GaIn$_{5}$Te$_{8}$ in I$\bar{4}$, no. 82, +1.5% uniaxial strain along [001]; r²SCAN; density of electronic states g(E) within roughly 0.4 eV on either side of the Fermi level 0.293 states/eV per atom; energy difference ΔE with respect to the unstrained lattice 0.653 meV per atom; σ (uniaxial, tension positive) 0.406 GPa
alpha-arsenic, +2.4% biaxial strain in the (0001) plane, other dimensions held; PBEsol+D3(BJ) (remark: without LO-TO splitting); highest Γ-point phonon frequency 221 cm⁻¹; vs measured: As (R-3m): highest zone-centre phonon = 256 cm⁻¹ (at room temperature, by Raman spectroscopy, on a single crystal)
Ni$_{4}$PtPd$_{2}$Cr in P4/mmm, no. 123; r²SCAN (remark: not the ground state); magnetic moment 0.81 Bohr magnetons per atom
CrPt3 in P63/mmc, spins up-up-down-down; r²SCAN; computed band gap 0.00 eV